Computed values

compound, symmetry, lab value, functional, volume per atom [Å3/atom]
Fe2O9Sr3Ti, P4/mmm, -, r2SCAN+U, 11.6
Y3RuIn2, Cmmm, -, r2SCAN, 24.1
Cu2Sn2Y, P4/nmm, -, r2SCAN, 20.2
BHfRh3, Pm-3m, -, r2SCAN, 13.8
Ca2Fe3O8, P-1, -, r2SCAN+U, 12.1
IrO9P3, Cc, -, r2SCAN, 12.1
Pt3Rh3Ta2, Pmmm, -, r2SCAN, 15.0
C8H7BrO2Ru, P-1, "volume = 12.71 Å³/atom (298 K, diffraction)", r2SCAN+rVV10, 11.6
Nb2PdPt9, P4/mmm, -, r2SCAN, 15.5
Ba2CeInSe5, Cmc21, -, r2SCAN+rVV10, 30.6
AlGa2Ni5, I4/mmm, -, r2SCAN, 11.4
AsRhTh, P6_3mc, -, r2SCAN, 20.9
K2Li2NpTe4, C2/m, -, r2SCAN+rVV10, 31.6
Cs2Pd2Se4U, C2/m, -, r2SCAN+rVV10, 28.0
AlF5Mn, C2/c, AlF5Mn (Cmcm): volume = 12.03 Å³/atom (diffraction), r2SCAN+U, 12.0
Ta2Nb3O12, Pbcn, -, r2SCAN, 18.2
CuGeMg, I4/mmm, -, r2SCAN, 16.4
Hf2NiRuSb2, I-42d, -, r2SCAN, 19.7
Hg3(AsO4)Br, P213, volume = 16.83 Å³/atom (diffraction), r2SCAN, 17.2
Sc8O2N, P-3m1, -, r2SCAN, 19.1
C20H18Br4Cl2I2N2O2, P-1, -, r2SCAN+rVV10, 13.0
ThSiH, Cmcm, -, r2SCAN, 16.7
BrFr2H, R-3m, -, r2SCAN+rVV10, 41.1
Cl8Li2PuTl, Cmmm, -, r2SCAN+rVV10, 24.8
CrCu2Se4, P-42m, -, r2SCAN+rVV10, 22.3
C12H8B2I2, C2/m, "volume = 13.15 Å³/atom (293 K, diffraction)", r2SCAN+rVV10, 12.4
Cs4O5Po, I4, -, r2SCAN, 24.7
BiGaPSr2, P2_1/m, -, r2SCAN+rVV10, 30.9
Ca6MgNi2, Immm, -, r2SCAN, 29.8
CrMnSe3Tl, P2_1/m, -, r2SCAN, 24.5
ordered Ta0.5Nb0.5ON, C2/m, -, r2SCAN, 13.5
Sr2RuN3, C2/c, -, r2SCAN, 16.0